First-principles data

1. ceria (CeO2) in Fm-3m, (111) surface, 12.5 Å film: HSE06 hybrid DFT theoretical E$_{g}$^dir 3.640 eV; vs expt.: bulk CeO2 (fluorite, Fm-3m): smallest direct gap 3.37 eV (powder, diffuse reflectance)
2. NaCl-type SnSe(001), 9.0 Å film: DFT-LDA theoretical E$_{g}$^dir 0.270 eV; vs expt.: bulk SnSe (orthorhombic layered Pmcn, Pnma): smallest direct gap 1.05 eV (300 K, polarised white-light reflection/transmission)
3. PtSSe in P21/m, sheet, 1 layer: rev-vdW-DF2 theoretical E$_{g}$^dir 1.692 eV
4. W2S3Se in Pm: r2SCAN+rVV10 theoretical E$_{g}$^dir 1.743 eV
5. monoclinic ordered Ge$_{0.5}$Si$_{0.5}$O$_{2}$ in P2/c: DFT (PBE) theoretical E$_{g}$^dir 2.812 eV
6. delta-GaSe, 2D form, 3 layers: PBEsol+D3(BJ) theoretical E$_{g}$^dir 1.329 eV; vs expt.: GaSe (P63mc): band gap 2.3 eV (film, 3 layers, 77 K, scanning tunnelling spectroscopy)
7. monoclinic SnGe$_{2}$(100) in C2/m, 6.3 Å film, hydrogen-capped: DFT (PBEsol) theoretical E$_{g}$^dir 0.839 eV
8. PbCdSeTe in R3m, (11-20) surface, 4.4 Å film: DFT-LDA theoretical E$_{g}$^dir 2.061 eV
9. monoclinic ordered GaTe$_{0.25}$Se$_{0.75}$ in Cm: r2SCAN meta-GGA theoretical E$_{g}$^dir 1.131 eV
10. tetragonal Zn$_{2}$CdS$_{2}$Se(100) in I-4m2, 7.9 Å film: HSE06@PBE theoretical E$_{g}$^dir 2.814 eV
11. tetragonal ordered Cs$_{0.5}$Li$_{0.5}$Br(100) in P4/nmm, 10.5 Å film: HSE06@PBE theoretical E$_{g}$^dir 5.361 eV
12. trigonal SnGe$_{5}$(11-20) in P3m1, 8.4 Å film, hydrogen-capped: DFT (PBEsol) theoretical E$_{g}$^dir 0.827 eV
13. tetragonal Ga$_{3}$As$_{2}$Sb in I-4m2: r2SCAN meta-GGA theoretical E$_{g}$^dir 0.431 eV
14. scheelite-type MoCaO$_{4}$(001) in I4$_{1}$/a, 5.7 Å film: DFT (PBEsol) theoretical E$_{g}$^dir 3.632 eV; vs expt.: bulk MoCaO4 (tetragonal scheelite, I41/a): band gap 4.5 eV (single crystal, optical absorption)
15. tetragonal PbF$_{2}$(001) in P4$_{1}$2$_{1}$2, 8.0 Å film: HSE06@PBE theoretical E$_{g}$^dir 5.952 eV; vs expt.: bulk PbF2 (Fm-3m): band gap 5.84 eV (298 K, reflectance)
16. chlorargyrite (AgCl), (001) slab, 5.6 Å film: PBE0@PBE theoretical E$_{g}$^dir 4.642 eV; vs expt.: bulk AgCl (Fm-3m): smallest direct gap 5.15 eV